Simulation summary

optB88-vdW gives TlCr5Se8 (space group C2/m) an a-axis lattice constant of 18.762 Å, a unit cell dimension b of 3.664 Å, a unit-cell edge length c of 8.864 Å and a β of 104.81 deg. As measured, it has a = 18.699, b = 3.594, c = 8.942 Å (diffraction, on the paper's own axes).

DFT (LDA) predicts that HoVO4 (space group I41/amd) has a formation energy of -3.36 eV/atom.

rVV10 gives manganese(II) metasilicate clinopyroxene an isotropic modulus of rigidity of 39.4 GPa, an E_iso of 102 GPa, an aggregate Poisson's ratio of 0.297, a second-order elastic constant C11 of 126 GPa, a second-order elastic constant C12 of 54.3 GPa and a second-order elastic constant C13 of 60.1 GPa.

rev-vdW-DF2 gives BaV2O6·H2O (space group P212121) a formation energy of -2.34 eV/atom.

optB88-vdW predicts that TlAsSe2 (space group P21/c) has an a-axis lattice constant of 6.326 Å, a unit cell dimension b of 24.059 Å, a unit-cell edge length c of 12.662 Å and a β of 108.97 deg.

HSEsol predicts that marcasite iron ditelluride has an atomic volume of 20.4 Å³/atom. As measured, it has a volume of 21.44 Å³/atom (diffraction).

SCAN gives monoclinic KBaB5O9 (space group No. 14) a formation energy of -2.77 eV/atom.

AM05 predicts that CsMnBr3 (space group P63/mmc) has an isotropic modulus of rigidity of 4.59 GPa, an E_iso of 12.1 GPa, an aggregate Poisson's ratio of 0.312, a second-order elastic constant C11 of 18.8 GPa, a second-order elastic constant C12 of 6.3 GPa and a second-order elastic constant C13 of 3.6 GPa.

revPBE predicts that antifluorite diberyllium boride has a formation energy of 0.04 eV/atom. In the lab, it shows a formation enthalpy of -16.7 kcal/mol, or -0.241 eV/atom (298 K).

DFT-PBEsol gives cubic iron disulphide (remark: of the electrons alone, at long wavelengths) a n of 4.52 and a linear birefringence of 0.000. As measured, it has a refractive index of 2.6 (at 550 nm).

HSEsol gives chalcopyrite zinc tin diarsenide a Debye temperature of 292 K. In experiments on it, the Debye temperature is 271.1 K (low-temperature limit).

r²SCAN+D4 predicts that hexagonal Sc3In has an atomic volume of 22.9 Å³/atom. Measurements on it find a volume of 23.13 Å³/atom (diffraction).